{"compound": "Ta3Nb3Pt2", "space_group": "R32", "system": "(10-10) surface, 10.5 Å film", "method": "vdW-DF3-opt2", "work function [eV]": 4.32}
{"compound": "Na3Ca2TaO6", "space_group": "Fddd", "system": "(001) surface, 4.9 Å film", "method": "hybrid DFT (HSE06)", "mean distance to the nearest neighbour [Å]": 2.125, "distance between the film's outermost nuclei [Å]": 3.181, "shortest distance between two atoms [Å]": 1.984}
{"compound": "RbGdTe4", "space_group": "P4/nbm", "method": "DFT (PBEsol)", "volume [Å³ per atom]": 34.6, "experiment": "volume = 35.29 Å³/atom (diffraction)"}
{"compound": "FeCo2PtNi4", "space_group": "P4mm", "method": "v2-sregTM", "density of states within about 0.4 eV of the Fermi level [states/eV per atom]": 0.914, "spin polarisation near the Fermi level [%]": -56.06, "largest spin moment on one atom [μB]": 2.812}
{"compound": "Sc4GeO8", "space_group": "C2/m", "method": "HSEsol", "calculated smallest direct gap [eV]": 5.355}
{"compound": "Al3B2As5(100) slab", "space_group": "I-4m2", "system": "5.6 Å slab", "method": "HISS", "remark": "doubtful", "work function [eV]": 5.06}
{"compound": "Heusler Rh2NiSn", "system": "Fe_Ni defect, 1 of 8 replaced", "method": "DFT (PBEsol)", "substitution energy [eV]": -0.23}
{"compound": "SrRhGa6", "space_group": "P4/mmm", "method": "DFT (r2SCAN)", "density of states within about 0.4 eV of the Fermi level [states/eV per atom]": 0.320}